TiAlCo₂ (P4/mmm) | r2SCAN+SOC | net moment 0.25 μB/atom; vs measured: TiAlCo2 (Fm-3m): saturation moment per atom 0.1875 μB (5 K, SQUID magnetometry)
Hf₂VS₃Se₃ (R3) | rVV10 | net moment 0.12 μB/atom
cubic SrFeO₃ | PBEsol | net moment 0.69 μB/atom; vs measured: saturation moment per atom 0.7 μB (in a saturating field, 4 K, pulsed-field magnetization along [111])
CrRu2Ga (Fm-3m), on the lattice of CrMn2Ga | PBEsol | net moment 0.26 μB/atom
GdTmIn (P6₃/mmc) | PBEsol | net moment 2.72 μB/atom
LaCo₂Sn₂B (P4/mmm) | AM05 | net moment 0.30 μB/atom
AgNi₂AlO₄ (I-42m), (110) biaxial strain, ε = +1.2% | r2SCAN+rVV10 | net moment 0.50 μB/atom
Ir₂Co₅NiGe₄ (Fmm2) | HSE06 (remark: doubtful: the cell isn't fully relaxed) | net moment 0.69 μB/atom
A15 Fe | LAK | net moment 2.71 μB/atom; vs measured: Fe (bcc ferrite (α)): saturation moment per atom 2.22 μB
Pt₄Ni₆LiAu (I4/mmm), same cell size and shape as Pt₄Pd₆LiAu | r2SCAN | net moment 0.54 μB/atom
Sr₈Co₃Ru (Pm-3m) | r2SCAN (remark: doubtful) | net moment 0.44 μB/atom
EuAgSeF (P4/nmm), [110] axis strained uniaxially by +3% | PBEsol | net moment 1.74 μB/atom
V₃MoS₅Se₃ (P3m1) | MS-PBEl | net moment 0.24 μB/atom
GdSnS (P4/nmm) | LDA | net moment 2.34 μB/atom
MoInO4 (Cmmm) | r2SCAN | net moment 0.17 μB/atom
ilmenite NiTiO₃ (R-3), [0001] axis strained uniaxially by -1% | r2SCAN (remark: not the ground state) | net moment 0.40 μB/atom; vs measured: unstrained NiTiO3 (R-3): saturation moment per atom 0.446 μB (in a saturating field, 1.5 K, pulsed-field magnetisation)
LaMn₂Ge₂N (Cmmm), (001) in-plane biaxial strain of +2%, no out-of-plane cell relaxation | HSE06 | net moment 0.00 μB/atom
CsNdO₂ (R-3m), external pressure of 2 GPa | PBEsol | net moment 0.75 μB/atom
Na₃Ti₂CoO₆ (C2/m) | LDA | net moment 0.17 μB/atom
Fr₂MoOI₅ (I4mm) | HLE17 (remark: not the ground state) | net moment 0.11 μB/atom
V₃Cr (P4/mmm), same cell size and shape as Ta₃Cr | r2SCAN (remark: doubtful) | net moment 0.44 μB/atom
NiSnO₃ (R-3) | vdW-DF2 | net moment 0.40 μB/atom
HfZrMoCo (P4mm), same cell size and shape as HfZrMoRh | PBEsol | net moment 0.09 μB/atom
Sn₃VS₇Te (P3m1) | HSE06+D3(BJ) | net moment 0.10 μB/atom
NiSnF₆ (R-3), external pressure of 10 GPa | r2SCAN | net moment 0.25 μB/atom
Li3UO4 (I4/mmm) | PBEsol+U | net moment 0.12 μB/atom
Fe₃GaAl₂ (P4/mmm), (001) biaxial strain, ε = -1.2% | r2SCAN (remark: doubtful: it relaxed to a cell whose proportions differ from the given one's by over 8%) | net moment 1.03 μB/atom
MnFe₂Si₃ (Cmmm) | HSE03 | net moment 1.16 μB/atom
CuRh₂Zn (I-4m2) | HSE06 | net moment 0.31 μB/atom
Cd₂MnO₃ (P6₃mc) | HSE06 (remark: not the ground state) | net moment 0.83 μB/atom
Gd₆TeO₁₂ (R-3) | HSE06 | net moment 2.21 μB/atom
Mn₇Pd (Im-3m) | PBEsol | net moment 1.26 μB/atom